Calculated properties

## Zn3Ga2Sn2SiN8 in Pc
r²SCAN results
G: 90 GPa
Young's modulus (Y): 231 GPa

## Co1 Hf1 Si1(210) in Pnma
r²SCAN results
surface energy: 2.28 J m-2

## HfZrSe4 in P-3m1
HSE06 results
theoretical minimum direct band gap: 1.84 eV

## Ga2Al7As9 in P63cm
HSEsol results
formation energy from the elements: -0.57 eV per atom

## Au1 Pd1 Ti6 in Pm-3
r²SCAN results
G: 63 GPa
Young's modulus (Y): 164 GPa

## A15 Nb$_{3}$Sb
r²SCAN results
mean atomic volume: 18.4 Å³/atom
measured: volume 18.24 Å³/atom (diffraction)

## Rh2Ir5Sn6Po2 in P-3m1, (0001) surface, slab: large
r²SCAN results
meta-GGA (r2SCAN) adsorption energy for *H: 0.44 eV
meta-GGA (r2SCAN) adsorption energy for *O: 2.19 eV
E$_{ads}$(H) − E$_{ads}$(O) (r2SCAN): -1.75 eV

## HgCdP4 in P21/c
HSE06 results
theoretical band gap E$_{g}$: 1.03 eV